Computed values

PBE0@PBE gives B₃NAs₂ (Imm2) a computed bandgap of 1.63 eV.
PBE+D3(BJ) gives fcc gold a computed bandgap of 0.00 eV. When Au (Fm-3m) is measured, the band gap is 0 eV (a metal, no gap).
PBEsol0 gives Cd₃SSeTe (P3m1) (+1.5% biaxial strain in the (0001) plane) a computed bandgap of 1.22 eV.
DFT (PBE) predicts that AlGaZn (P4mm) has a computed bandgap of 0.00 eV.
DFT (PBE) gives platinum dialuminide (PtAl₂) (I4/mmm) (-2% biaxial strain in the (001) plane) a computed bandgap of 0.00 eV. Experimentally, unstrained PtAl2 (Fm-3m) has a band gap of 0 eV (a metal, no gap).
PBE0 predicts that KAlTe2 (I4/mcm) (+2% biaxial strain in the (001) plane) has a computed bandgap of 3.08 eV.
GW (G0W0@PBE) predicts that GaIn₂ScN₄ (P3m1) (at 5 GPa) has a computed bandgap of 1.55 eV.
HSE06@PBE predicts that a 2D sheet of zinc(II) chloride (ZnCl₂) has a computed bandgap of 5.92 eV.
WC predicts that RuMn (Pm3̄m) has a computed bandgap of 0.00 eV.
HSEsol gives cubic BaZrO3 (Pm-3m) a computed bandgap of 4.60 eV. As measured, it has a band gap of 4.97 eV (powder, 295 K, diffuse reflectance).
vdW-DF-C09 gives GaInSe₂Te (R3m) a computed bandgap of 0.00 eV.
PBEsol0 predicts that Ta2O5 (Pmmn) has a computed bandgap of 4.25 eV. In the lab, Ta2O5 (phase not stated) shows a band gap of 4.0 eV (n-type).
DFT (PBE) gives AlGa₃P₄ (Amm2) (-2% biaxial strain in the (001) plane) a computed bandgap of 1.43 eV.
HSE06@PBE gives AlGa₅In₂N₈ (Cm) a computed bandgap of 2.35 eV.
HSE06@PBE gives GeSiO4 (Cmmm) (+1% uniaxial strain along [100]) a computed bandgap of 4.99 eV.
GW (G0W0@PBE) predicts that trilithium antimonide (Li₃Sb) (Fm3̄m) (on the lattice of Li3Bi) has a computed bandgap of 1.26 eV. Experiment gives unstrained Li3Sb (β, Fm-3m) a band gap of 1.25 eV.
HSE06+D3(BJ)-ATM gives LuSiGeNbO₈ (I4̄m2) (at 8 GPa) a computed bandgap of 4.58 eV.
DFT (PBEsol) predicts that CoNiB2 (P4/mmm) has a computed bandgap of 0.00 eV.
DFT (PBEsol) gives TiHfSi₄ (Amm2) (+1.2% uniaxial strain along [100]) a computed bandgap of 0.00 eV.
r2SCAN meta-GGA predicts that NbScSe₄ (P6̄m2) (+2.4% biaxial strain in the (0001) plane) has a computed bandgap of 0.00 eV.
DFT-LDA predicts that a 2D sheet of Ga₂TeSe has a computed bandgap of 1.11 eV.
HSE06@PBE predicts that Al₂GaPAs₂ (P3m1) (+0.5% uniaxial strain along [0001]) has a computed bandgap of 1.91 eV.
MS2 gives GaYN₂ (R3̄m) a computed bandgap of 1.79 eV.
GLLB-SC gives alpha-Si3N4 (P31c) (-1.6% uniaxial strain along [11-20]) a computed bandgap of 7.44 eV. Experimentally, unstrained Si3N4 (P31c) has an optical gap of 5.6 eV (powder, diffuse reflectance edge).